Simulation summary

trigonal VSiC2 (P3m1, #156) was studied in AM05, where its density of electronic states g(E) within roughly 0.2 eV on either side of the Fermi level equals 0.241 states/eV per atom.
Ta2MoVC4 (C2/m) was studied in r2SCAN, where its density of electronic states g(E) within roughly 0.2 eV on either side of the Fermi level equals 0.358 states/eV per atom.
orthorhombic AlCuNb2 (Pmmm, #47) was studied in PBEsol, where its density of electronic states g(E) within roughly 0.2 eV on either side of the Fermi level equals 0.666 states/eV per atom.
Measurements on Au (Fm-3m) find a shear modulus of 27.6 GPa, a Young's modulus of 79 GPa (fcc, 293 K, annealed), a C11 of 186 GPa (fcc, single crystal, 298 K) and a C12 of 157 GPa (fcc, single crystal, 298 K). gold was studied in rVV10, where its density of electronic states g(E) within roughly 0.2 eV on either side of the Fermi level equals 0.302 states/eV per atom, its ⟨v_F⟩ equals 13.05 10⁵ m/s, its Hill shear modulus equals 16.28 GPa, its modulus of elasticity (Hill average) equals 46.90 GPa, its C11 equals 143.6 GPa and its C12 equals 124.9 GPa.
Within PBE, monoclinic TaNb2TiC4 (P2/m, #10) (-1.2% (100) biaxial strain) is found to have a density of electronic states g(E) within roughly 0.2 eV on either side of the Fermi level of 0.343 states/eV per atom, an E_strain of 6.217 meV atom⁻¹ and a mean in-plane stress σ_∥ (positive = tensile) of -7.323 GPa.
Within PBEsol, tetragonal Al3Cu3Ni2 (P4mm, #99) is found to have a density of electronic states g(E) within roughly 0.2 eV on either side of the Fermi level of 0.398 states/eV per atom.
monoclinic ZrHfSe2Te2 (P2/m, #10) (under uniaxial strain of +2.4% in the [001] direction, other dimensions fixed) was studied in LDA, where its density of electronic states g(E) within roughly 0.2 eV on either side of the Fermi level equals 0.145 states/eV per atom.
Within PW91, hexagonal MoNbN2 (P-6m2, #187) (+1% (0001) biaxial strain) is found to have a density of electronic states g(E) within roughly 0.2 eV on either side of the Fermi level of 0.477 states/eV per atom, a ⟨v_F⟩ of 3.731 10⁵ m/s, an E_strain of 4.250 meV atom⁻¹ and a mean in-plane stress σ_∥ (positive = tensile) of 6.474 GPa.
cubic TaGe (F-43m, #216) was studied in r2SCAN, where its density of electronic states g(E) within roughly 0.2 eV on either side of the Fermi level equals 0.689 states/eV per atom and its ⟨v_F⟩ equals 4.349 10⁵ m/s.
Within PBEsol, WS2 (P42/mnm) is found to have a density of electronic states g(E) within roughly 0.2 eV on either side of the Fermi level of 0.517 states/eV per atom.
hexagonal AlAg (P-6m2, #187) (+1.6% (0001) biaxial strain) was studied in PW91, where its density of electronic states g(E) within roughly 0.2 eV on either side of the Fermi level equals 0.277 states/eV per atom, its ⟨v_F⟩ equals 9.995 10⁵ m/s, its E_strain equals 3.164 meV atom⁻¹ and its mean in-plane stress σ_∥ (positive = tensile) equals 1.846 GPa.
Within PW91, ThCr2Si2-type BaRh2As2 (I4/mmm) (+2% uniaxial strain along [100], other dimensions held) is found to have a density of electronic states g(E) within roughly 0.2 eV on either side of the Fermi level of 0.818 states/eV per atom, an E_strain of 3.821 meV atom⁻¹ and a uniaxial stress (tension positive) of 2.514 GPa.
Within rVV10, rhombohedral CdSiSeTe2 (R3m, #160) (remark: doubtful: the k-mesh, or the interpolation on it, may be too coarse) is found to have a density of electronic states g(E) within roughly 0.2 eV on either side of the Fermi level of 0.469 states/eV per atom.
As measured, BaMn2As2 (I4/mmm) has an ordered moment of 3.88 μB (for Mn, at 10 K, by neutron diffraction, on a powder). tetragonal barium manganese arsenide (I4/mmm, #139) was studied in LDA, where its density of electronic states g(E) within roughly 0.2 eV on either side of the Fermi level equals 0.442 states/eV per atom and its highest spin moment of any atom equals 2.846 μB.
Within PBEsol, tetragonal Al7Zn (P4/mmm, #123) is found to have a density of electronic states g(E) within roughly 0.2 eV on either side of the Fermi level of 0.380 states/eV per atom.
hexagonal InAg (P-6m2, #187) (-2% strain applied along the [11-20] axis) was studied in PBEsol, where its density of electronic states g(E) within roughly 0.2 eV on either side of the Fermi level equals 0.279 states/eV per atom, its ⟨v_F⟩ equals 11.59 10⁵ m/s, its E_strain equals 0.407 meV atom⁻¹ and its uniaxial stress (tension positive) equals 0.070 GPa.
In experiments on unstrained PbFe0.5Nb0.5O3 (alloy, rhombohedral perovskite, R3), the ordered moment is 2.55 μB (polycrystal, for Fe, 4.2 K, neutron diffraction). tetragonal NbFePb2O6 (P4/mmm, #123) (+0.75% (100) biaxial strain) was studied in PBEsol, where its density of electronic states g(E) within roughly 0.2 eV on either side of the Fermi level equals 0.315 states/eV per atom, its spin polarisation of the electronic states near the Fermi level equals -47.30 %, its highest spin moment of any atom equals 3.069 μB, its E_strain equals 0.887 meV atom⁻¹ and its mean in-plane stress σ_∥ (positive = tensile) equals 1.709 GPa.
Within PBE, hexagonal beryllium (P63/mmc, #194) (+1.6% biaxial strain in (0001), no Poisson relaxation) is found to have a density of electronic states g(E) within roughly 0.2 eV on either side of the Fermi level of 0.060 states/eV per atom, an E_strain of 4.744 meV atom⁻¹ and a mean in-plane stress σ_∥ (positive = tensile) of 5.839 GPa.
Within WC, orthorhombic NbCoO4 (Cmmm, #65) (at 15 GPa) is found to have a density of electronic states g(E) within roughly 0.2 eV on either side of the Fermi level of 0.344 states/eV per atom.
Within optB86b-vdW, tetragonal MgSnS2 (P4/mmm, #123) is found to have a density of electronic states g(E) within roughly 0.2 eV on either side of the Fermi level of 0.045 states/eV per atom.
Within r2SCAN, Ru2Pt (P63/mmc) (on the lattice of Ru2Ni) is found to have a density of electronic states g(E) within roughly 0.2 eV on either side of the Fermi level of 0.939 states/eV per atom.
hcp iridium was studied in LAK, where its density of electronic states g(E) within roughly 0.2 eV on either side of the Fermi level equals 1.161 states/eV per atom and its ⟨v_F⟩ equals 5.404 10⁵ m/s.
Pd2AuHg (Fm-3m) was studied in PBEsol, where its density of electronic states g(E) within roughly 0.2 eV on either side of the Fermi level equals 0.293 states/eV per atom and its ⟨v_F⟩ equals 8.083 10⁵ m/s.
tetragonal ZnPbSSe (P4/mmm, #123) was studied in PBE, where its density of electronic states g(E) within roughly 0.2 eV on either side of the Fermi level equals 0.220 states/eV per atom and its ⟨v_F⟩ equals 6.835 10⁵ m/s.